Calculated properties

compound, symmetry, system, functional, remark, result, experiment
Nd₆Pd₁₃Zn₄, Im3̄m, (110) surface plane, RPBE, -, adsorption energy of C by RPBE 2.201 eV; adsorption energy of CH3 by RPBE 0.29 eV; adsorption energy of C less that of CH3 by RPBE 1.91 eV, -
Hf₃Se₂, I4/mmm, "(001) surface plane, sites: 1", "RPA, on RPBE's structures", -, adsorption energy of H in the RPA 0.84 eV; adsorption energy of OOH in the RPA 3.68 eV; adsorption energy of H less that of OOH in the RPA -2.84 eV, -
MoPt, Pmma, -, r2SCAN meta-GGA, -, bulk modulus 297 GPa, -
scheelite-type barium tungstate, -, -, B3LYP, -, calculated band gap 6.6 eV, -
Al₁₆Ge₈Mg₇N₃₂Sr, I4̄2m, -, r2SCANh, -, volume 11 Å³ per atom, -
InNY₂, Cmcm, -, r2SCAN meta-GGA, the magnetic order is undecided, magnetic moment 0.1 μB per atom, -
HfCrSi, Pnma, (210) surface, r2SCAN meta-GGA, "on (210), next to Cr and Hf", energy of NH3's fragments side by side in r2SCAN -1.69 eV, -
bismutocolumbite (bismuth niobate), -, -, r2SCAN meta-GGA, -, volume 14 Å³ per atom, volume 13.83 Å³/atom (diffraction)
InTeTm₂, Cmcm, -, r2SCAN meta-GGA, -, formation energy -1.0 eV per atom, -
TiRh8, I4/mmm, -, "r2SCAN, from the Fermi surface", -, mean plasma frequency 4.70 eV, -
alpha-Mn-type Re₂₄Ti₅, -, "neutral titanium monovacancy, Ti-rich growth conditions", r2SCAN meta-GGA, -, formation energy 3.7 eV, -
Fe₅Zn₃, Cmmm, -, r2SCAN meta-GGA, -, shear modulus 51 GPa; Young's modulus 136 GPa, -